Simulation summary

formula	space group	method	result	expt.
Mg5SnTe3	R3m	r2SCAN	calculated band-gap energy 1.05 eV	-
orthorhombic barium disilicide	-	r2SCAN+rVV10	atomic volume 28.9 A^3/atom	volume 29.03 Å³/atom (diffraction)
BaGaH5	Pmn21	r2SCAN	atomic volume 14.0 A^3/atom	-
CrN2Sc	R-3m	PBE	magnetization M 0.00 μ_B/atom	-
CsGeH3	P21/m	HSE06	calculated minimum direct energy gap 3.37 eV	-
KCoTeCl	P4/nmm	r2SCAN+rVV10	atomic volume 29.5 A^3/atom	-
As3F6SbSe4	P21/m	r2SCAN+D4	magnetization M 0.00 μ_B/atom	-
BNiO3	R-3	r2SCAN+U	volumetric mass density 4.67 g cm⁻³; energy above the convex hull of competing phases 66 meV per atom	-